[DD-RSH-CAM] calcium aluminum telluride Ca3Al2Te6 (No. 146), biaxially strained by -3% in the (0001) plane: theoretical band gap = 2.16 eV
[PBEsol on HSE06 bands + SOC] AlBP2 (R3m), +1.2% shear strain between [1-100] and [0001] (remark: doubtful): electron mobility at 300 K (mean over directions) = 666.5 cm²/(V s), hole mobility at 300 K (mean over directions) = 305.8 cm²/(V s)
[DFT (r2SCAN)] scheelite-type barium tungstate (No. 88), biaxially strained by -2% in the (001) plane: lowest optical phonon at the zone centre (negative if imaginary) = 58.20 cm⁻¹, mean electronic relative permittivity = 3.299, long-wavelength refractive index (mean over directions) = 1.816, birefringence (extraordinary less ordinary index) = 0.001 [measured: unstrained BaWO4 (tetragonal, I41/a): refractive index 1.84 (at 1064 nm)]
[SevenNet-0 (machine-learned potential)] HfTiN2 (P-3m1): volume = 10.7 Å³ per atom
[HSEsol] Cu2AlBSe4 (No. 82), uniaxially strained by +1.5% along [001]: theoretical band gap = 2.67 eV
[PET-OMAD-S (machine-learned potential)] AlIn3P3As (No. 6): bulk modulus = 66 GPa
[DFT (LDA)] intermetallic YbNi4Zn (No. 216) (remark: doubtful; 4f moments left out): net moment = 0.00 μB per atom
[DFT (r2SCAN)] LuScTa2O8 (I-4m2): theoretical smallest direct gap = 4.494 eV
[DFT (r2SCAN)] cesium palladium hydride Cs2PdH4 (No. 136), uniaxially strained by +3.6% along [001]: mean transverse strain = -0.952 %
[HISS] cadmium mercury zinc telluride Cd2HgZnTe4 (No. 156): mean electron mass = 0.09 electron masses
[WC] InGaPAs (No. 156): volume = 24.2 Å³ per atom
[DFT (r2SCAN)] lead cadmium selenide PbCd5Se6 (No. 12): volume = 24.0 Å³ per atom
[DFT (LDA)] titanium gallium oxide Ti2GaO (No. 160) (remark: doubtful: it includes the strain energy of another functional's geometry): energy of formation = -1.71 eV per atom
[MACE-MPA-0 (machine-learned potential)] Bi2GeO5 (No. 36): volume = 15.2 Å³ per atom [measured: volume 14.46 Å³/atom (diffraction)]
[DFT (r2SCAN)] rubidium actinium yttrium telluride Rb2AcYTe4 (No. 10) (remark: doubtful): mean electron mass = 0.52 electron masses
[GFN1-xTB (tight binding)] GeSi3 (No. 122), uniaxially strained by -3% along [100] (remark: without LO-TO splitting): top optical phonon = 446 cm⁻¹ [measured: Si0.75Ge0.25 (diamond-type random alloy, Fd-3m): highest zone-centre phonon 502 cm⁻¹ (film, 300 K, Raman scattering)]
[DFT (PBEsol)] potassium magnesium tin selenide K2MgSnSe4 (No. 82) (remark: doubtful: the cell is unstable against strain in DFT): elastic constant C11 = 52.33 GPa, elastic constant C12 = 17.94 GPa, elastic constant C13 = 15.16 GPa, elastic constant C33 = 17.98 GPa, elastic constant C44 = 8.36 GPa
[SevenNet-0 (machine-learned potential)] Zr3Ta3SiAs2 (No. 189): lowest optical phonon at the zone centre (negative if imaginary) = 85.93 cm⁻¹
[r2SCAN-L] gallium aluminum nitride GaAl3N4 (No. 215), biaxially strained by +0.75% in the (111) plane: energy relative to the unstrained cell = 1.627 meV/atom, mean in-plane stress, positive in tension = 3.639 GPa
[DD-r2SCANH] silver cadmium indium sulfide AgCd2InS4 (No. 121), biaxially strained by -1.5% in the (001) plane: theoretical band gap = 2.17 eV
[GW (G₀W₀@PBEsol)] Sr2TiO4 (Pbam), on the lattice of Sr2HfO4: theoretical band gap = 4.45 eV [measured: unstrained Sr2TiO4 (I4/mmm): band gap 3.52 eV (powder, 295 K, diffuse reflectance)]
[HISS] Sr2CdB2O6 (No. 12) (remark: doubtful): hole mass (harmonic mean over directions) = 1.267 m_e
[hybrid DFT (HSE06)] MoSi2-type Au2Al: volume = 16.4 Å³ per atom
[DFT (LDA)] antiperovskite Cr3PtN (remark: not the ground state; doubtful): density of states within about 0.4 eV of the Fermi level = 1.240 states/eV per atom